DFT results

Formula & Symmetry & Case & Method & Remark & Result & measured \\
\hline
hexagonal Ti2Ta2AlC3 & P6_3/mmc & (10-12) facet & r²SCAN & - & surface energy 2.52 J/m2 & - \\
monoclinic Mg3HfPd4Cd2 & C2/m & (100) facet, sites: 2 & RPA, on RPBE's structures & relaxed again to a volume 9% larger than its try's & adsorption energy of H in the RPA -0.16 eV & - \\
cubic NbRu3Ga4 & Im-3m & - & r²SCAN & - & calculated band gap 0.00 eV & - \\
rhombohedral PaZrC2 & R-3m & V_C[0] defect, C-rich conditions & r²SCAN & - & defect formation energy 1.71 eV & - \\
orthorhombic Cs2CuBi & Cmcm & - & r²SCAN & with spin-orbit coupling & energy above competing phases 92 meV/atom & - \\
stannite copper cadmium tin selenide & I-42m & - & r²SCAN+rVV10, with faces that a learned potential relaxed and DFT didn't & - & formation energy of a 5 nm particle, from slabs that a learned potential relaxed and DFT didn't -0.328 eV per atom & - \\
hexagonal ordered Cd0.75Zn0.25 & P6_3/mmc & face: (0 0 1) & r²SCAN+rVV10 & with most of the surface rearranged & mean surface energy of the equilibrium shape 0.68 J/m²; share of the equilibrium shape on its main form of face 45 %; flatness of the equilibrium shape 1.56; elongation of the equilibrium shape 1; sphericity of the equilibrium shape 0.91; formation energy of a 5 nm particle 0.166 eV per atom & - \\
monoclinic Mg3Be4Te7 & C2 & - & r²SCAN+rVV10 & - & density 4.46 g/cm³; energy above competing phases 42 meV/atom; cohesive energy 3.41 eV/atom & - \\
tetragonal TlAg2Zn2(AsO4)3 & I4_1/acd & - & HSE & - & calculated least direct gap 1.30 eV; calculated band gap with spin-orbit coupling 1.23 eV & - \\
trigonal Ni2In2Ga & P-3m1 & - & GGA-PBEsol & - & bulk modulus 121 GPa & - \\
orthorhombic BaTa2Se4 & Pbcn & - & HSE & - & calculated least direct gap 0.94 eV; calculated band gap with spin-orbit coupling 0.74 eV & - \\
cubic ordered Mg0.25Hg0.75Se & P-43m & (310) facet & r²SCAN & perhaps lowered by a distortion & surface energy 0.24 J/m2 & - \\
orthorhombic Bi2ZnO4 & Pnma & - & r²SCAN+rVV10 & - & net moment 0.00 μB/atom & - \\
Na2C13(BH4) & P3 & - & r²SCAN+rVV10 & - & energy of formation -0.11 eV/atom & - \\
quadruple perovskite CaCu3V4O12 & - & - & r²SCAN & - & density 5.43 g/cm³; energy above competing phases 28 meV/atom; cohesive energy 5.53 eV/atom; states at Fermi level 0.30 per eV per atom & - \\
orthorhombic Ti3BO & Cmcm & (132) facet & r²SCAN & - & surface energy 2.35 J/m2 & - \\
K3VS4 & Pnma & - & r²SCAN+rVV10 & - & volume 26.9 Å³/atom & volume 27.56 Å³/atom (diffraction) \\
Cu2MgZrO4 & Pbcm & - & r²SCAN & - & energy of formation -2.29 eV/atom & - \\
CuCoO2 & P42/mmc & (101) surface & r²SCAN+U & - & ionization energy 5.70 eV & - \\
antiperovskite La3AlN & - & - & r²SCAN & - & shear modulus 45 GPa; Young's modulus 112 GPa & - \\
monoclinic Li2ZnGaAlS5 & P2_1 & - & r²SCAN+rVV10 & - & density 2.86 g/cm³; energy above competing phases 5 meV/atom; cohesive energy 3.96 eV/atom & - \\
CsIn3Br6 & Pnnm & - & r²SCAN+rVV10 & - & energy of formation -1.10 eV/atom & - \\
tetragonal LaRuAl4Si2 & P4/mmm & - & r²SCAN & - & bulk modulus 104 GPa & - \\
rhombohedral Co3InSnS2 & R-3m & V_S[0] defect, S-rich conditions & r²SCAN & - & defect formation energy 2.63 eV & - \\